Calculated properties

r²SCAN predicts that intermetallic WPd₂Ag in P4/mmm has a volume per atom of 16 Å³ per atom.

HSE predicts that a neutral Ti-site vacancy (V_Ti) in intermetallic TiAgAl₂ in I4̄m2 (36-atom host supercell) has a D(E) averaged from about 0.4 eV below to about 0.4 eV above E_F of 0.597 states/eV per atom.

r²SCAN predicts that CaMg2CdSe4 in I4/mmm has a c44 of 36.19 GPa, a Hill-averaged Poisson ratio of 0.252, an aggregate compressional wave velocity V_P of 4.894 km/s, a transverse acoustic velocity v_T in polycrystalline form of 2.820 km/s and a Debye characteristic temperature from elastic data of 328.9 K.

PBEsol+DMFT predicts that the titanium aluminum carbide Ti₃AlC in R3̄m has a largest screened d-shell local moment in the paramagnetic phase of 0.129 Bohr magnetons and a largest instantaneous d-shell magnetic moment of 1.609 Bohr magnetons.

r2SCAN-L predicts that a P-for-C substitution (P_C) (next to 3 Nb and 1 Si) in ZrNb₂Si₂C₅ in P3m1 (substitution level 1/20) has a D(E) averaged from about 0.4 eV below to about 0.4 eV above E_F of 0.262 states/eV per atom.

r²SCAN gives a Sr-for-Ti substitution (Sr_Ti) in MoSi2-type Ti₂Pd (substitution level 1/18) an energy of substitution of 3.3 eV.

SevenNet-0 (machine-learned potential) predicts that intermetallic Ca₂Zn₃ in P4/mbm (remark: doubtful: it relaxed to a cell whose proportions differ from the given one's by over 8%) has an enthalpy of formation of -0.2 eV atom⁻¹.

r2SCAN+D3(BJ) predicts that neutral O at an interstitial site (Oᵢ) in intermetallic Pd₇Cu₃ in C2/m (30-atom cell, Pd-rich growth conditions) has an E_form of 0.9 eV.

r²SCAN gives the (11-20) surface of PtNiAl3 in P3m1 (8.2 Å film) a mean nearest-neighbour (NN) spacing of 2.449 Å, a geometric slab thickness excluding atomic radii of 6.233 Å and a min. internuclear distance of 2.386 Å.

SOGGA predicts that a neutral Co-on-Si antisite in MnCoSi2 in P4/mmm (32-atom cell, from the pure elements) (remark: doubtful: it includes the strain energy of another functional's geometry) has an E_form of 1.4 eV.

Experimentally, Cu3V2O8 (P-1) has a band gap of 2.18 eV (powder, diffuse reflectance). GGA-PBEsol predicts that α-Cu₃V₂O₈ in P1̄ (remark: doubtful) has a calculated largest gap near E_F of 1.232 eV.

HSE predicts that MgCdTi2N4 in Pc has an enthalpy of formation of -1.1 eV atom⁻¹.

DFT-LDA predicts that a sheet of HfPtS4 in C2/m (1 layer) has an enthalpy of formation of -1.1 eV atom⁻¹.

rMGGAC gives LaYSbO₄I in I4/mmm a calculated band gap of 2.3 eV.

GGA-PBEsol gives an I-for-Se substitution (I_Se) (next to 1 As and 1 Se) in As₂Se₅ in Fdd2 (substitution level 1/20) an energy of substitution of 0.3 eV.

PET-OMAD-S (machine-learned potential) predicts that a (101̄1) slab of aluminum hafnium zirconium carbide Al₄HfZr₂C₆ in R3̄m (d_slab = 8.6 Å) has a surface energy γ of 2.7 J/m^2.

OFR2 predicts that Sr2Ag2PBi in P3m1 has a D(E) averaged from about 0.4 eV below to about 0.4 eV above E_F of 0.106 states/eV per atom.

GGA-PBEsol gives the indium gallium aluminum arsenide In₂Ga₂AlAs₅ in I4̄m2 (remark: without LO-TO splitting) a top zone-centre optical mode of 358 1/cm.

SG4 predicts that the (100) surface of Ge3Si in P21/m (13.7 Å film, hydrogen-capped) (remark: doubtful: it includes the strain energy of another functional's geometry) has a surface formation energy with respect to the bulk and H₂ molecules of 0.338 J/m^2.

HISS gives a (112̄0) slab of cesium indium vanadium chloride CsInVCl₆ in P312 (d_slab = 13.0 Å) (remark: not the ground state) a calculated band gap of 3.3 eV.

SevenNet-0 (machine-learned potential) gives a Sc-for-Ca substitution (Sc_Ca) in lithium calcium magnesium chloride Li₂CaMgCl₆ in R3 (substitution level 1/4) an energy of substitution of 0.6 eV.

DFT-LDA predicts that intermetallic CoAuAgSn₂ in P3m1 (remark: doubtful: it includes the strain energy of another functional's geometry) has an enthalpy of formation of 0.1 eV atom⁻¹.

GGA-PBEsol predicts that intermetallic TiTaWAl in P4mm has a calculated band gap of 0.0 eV.

HSE gives a (100) slab of francium rubidium hydride FrRb₄H₅ in Immm (d_slab = 6.4 Å) an electron affinity of 1.0 eV.